First-principles data

* In₂CuNi (No. 187): HISS calculated electronic band gap 0.0 eV
* Sn₆AgBa (No. 123): HSE calculated electronic band gap 0.0 eV
* Sc₂LuY₃O₉ (No. 156), using the La₃LuSc₂O₉ cell parameters: HSE calculated electronic band gap 4.6 eV
* NbCu₃S₄ (No. 215), using the Cu₃VS₄ cell parameters: HSE calculated electronic band gap 2.6 eV
* C10H6O6 (C2/c): rVV10 calculated electronic band gap 2.3 eV
* C₂₈H₃₀O₂S₂ (No. 2), at 3 GPa: HSE06+D3(BJ) (remark: doubtful: the cell isn't fully relaxed) calculated electronic band gap 1.2 eV
* Cr3C2 (Cmcm), +2.4% uniaxial strain along [010]: TPSS calculated electronic band gap 0.0 eV [measured: unstrained Cr3C2 (Pnma): band gap 0 eV (metallic, no gap)]
* AgC2N3 (Pnma), at 2 GPa: M06-HF calculated electronic band gap 10.4 eV
* Ga2ScAlO6 (C2/m): optB88-vdW calculated electronic band gap 2.0 eV
* ordered TiS₁.₂Te₀.₈ (No. 156): r2SCAN+D3(BJ) calculated electronic band gap 0.0 eV
* InSbSe₂ (No. 123): HSE calculated electronic band gap 0.0 eV
* MgSrBa₂S₄ (No. 10): r²SCAN calculated electronic band gap 2.4 eV
* CrTiSb (No. 62): HSE (remark: doubtful) calculated electronic band gap 0.0 eV
* Heusler FeCo₂Si, +3.6% shear deformation between [001] and [110]: r²SCAN calculated electronic band gap 0.0 eV
* Zn₇Ta (No. 225), +3% uniaxial deformation along [111]: HSE calculated electronic band gap 0.0 eV
* LaTlS2 (P2/m), P2/m order with 67% unlike pairs: mTASK calculated electronic band gap 0.0 eV
* ZnS (No. 186): GGA-PBEsol calculated electronic band gap 2.1 eV [measured: ZnS (sphalerite, F-43m): band gap 3.6 eV (at Γ)]
* GaCuBeSe₃ (No. 1), Cm ordered phase, 71% dissimilar pairs: optB86b-vdW calculated electronic band gap 0.6 eV
* Ga₆Ni₅Mn (No. 71), (001)-plane biaxial strain: +2%, cell clamped out of plane: GGA-PBEsol (remark: not the ground state) calculated electronic band gap 0.0 eV
* AlCuF₄ (No. 215), at 6 GPa: GW (G₀W₀@LDA) calculated electronic band gap 4.1 eV
* CuAg₂F₄ (No. 64), biaxially strained by +1% in the (001) plane: PBEsol+U+D3(BJ) calculated electronic band gap 0.8 eV
* Co₇Nb₂ (No. 12), (100)-plane biaxial strain: +1.6%, cell clamped out of plane: r²SCAN calculated electronic band gap 0.0 eV
* Sc₃As₂Se (No. 15): v2-sregTM calculated electronic band gap 0.0 eV
* Ga4P3N (Pm-3m): HSE calculated electronic band gap 0.0 eV
* CrSi2-type TaGe₂: SCAN calculated electronic band gap 0.0 eV [measured: band gap 0 eV (C40, a metal, no gap)]
* Mo₂ZrO₈ (No. 164): r2SCAN+D3(BJ) calculated electronic band gap 3.6 eV
* Ru₂CeSb₂ (No. 139): PBEsol+SOC calculated electronic band gap 0.0 eV
* Nb₂MnS₄Se₂ (No. 156), ferromagnetic: HSE calculated electronic band gap 0.0 eV
* In₂Pd (No. 140): DFT-LDA calculated electronic band gap 0.0 eV
* TlNa₂Cl₅ (No. 107): DFT-LDA calculated electronic band gap 2.3 eV
* δ′-NbN (P63/mmc), +2.25% shear strain between [0001] and [1-100]: r²SCAN calculated electronic band gap 0.0 eV [measured: unstrained NbN (Fm-3m): band gap 0 eV (a metal, no gap)]
* CaGe2S3 (I4/mmm), on the lattice of CaSn2S3: HSE calculated electronic band gap 1.4 eV